Calculated properties

Ge5Sn (space group P2/m), -1.2% biaxial strain in the (001) plane by GFN1-xTB (tight binding) -> V/N 25.1 Å3/atom
Co3Ni2Si10 (space group C2/m), (001) biaxial strain, ε∥ = -4.5%, ε⊥ = 0 by PBEsol -> mean nearest-neighbour distance 2.219 Å, minimum first-shell distance around Co 2.210 Å, largest Co–ligand distance in the first coordination shell 2.255 Å
Ba4Cu2O3Se3 (space group Cm), on the lattice of Ba4Cu2O3S3 by HSEsol -> calculated bandgap energy 0.80 eV
rutile TiO2 (space group P42/mnm), at 6 GPa by PBE (remark: doubtful) -> electron effective mass 0.85 m₀; vs experimental value: TiO2 (anatase, I41/amd) at ambient pressure: electron mass 1 m_e (smallest effective mass, slightly oxygen-deficient)
LiCd5O3F5 (space group R3m), +1% biaxial strain in the (0001) plane, other dimensions held by PBEsol -> electron effective mass 0.25 m₀
Zn2SSe (space group P3m1), (0001) in-plane biaxial strain of +1.5% by HSE06@PBE -> calculated bandgap energy 2.75 eV
SnBiSbS4, sheet by PBEsol (remark: doubtful) -> VBM depth below vacuum 5.86 eV
NbMo3S4Se4 (space group Pm) by PBE+D3(BJ) -> D_calc 6.093 g/cm³, mean nearest-neighbour distance 2.449 Å, unit-cell parameter a 5.636 Å, b-axis lattice constant 3.253 Å, lattice constant c 12.26 Å, conventional unit-cell parameter β 90.03 deg
Ga3AlN4 (space group Cm), +2% biaxial strain in the (100) plane by GFN1-xTB (tight binding) -> E(ε) − E(0) 6.544 meV/atom, average of the two in-plane principal stresses (tension taken as positive) 3.945 GPa
C2Ge5Si5 (space group Pm) by PBEsol -> E_form 0.36 eV/atom
PtNi3Ge2Si2 (space group P4mm) by SevenNet-l3i5 (machine-learned potential) -> E_form -0.34 eV/atom
HfZrTi2Si4 (space group Pm), -1.5% uniaxial deformation along [001] by PBE -> largest Hf–ligand distance in the first coordination shell 2.818 Å, average Poisson strain 0.431 %
Ba2Zr2N3F3 (space group P4mm) by PET-MAD-S 1.6 (machine-learned potential) -> E_form -2.48 eV/atom
TaNbW2S8 (space group P1), (100) in-plane biaxial strain of -3% by r2SCAN+D3(BJ) -> V/N 17.7 Å3/atom
Rh (space group Fm-3m) by optB88-vdW -> V/N 14.0 Å3/atom; vs experimental value: volume 13.75 Å³/atom (diffraction)
Hg4SSeTe2 (space group Amm2) by PET-MAD-S 1.6+D3(BJ) (machine-learned potential) (remark: without LO-TO splitting) -> highest optical phonon frequency at Γ 231 1/cm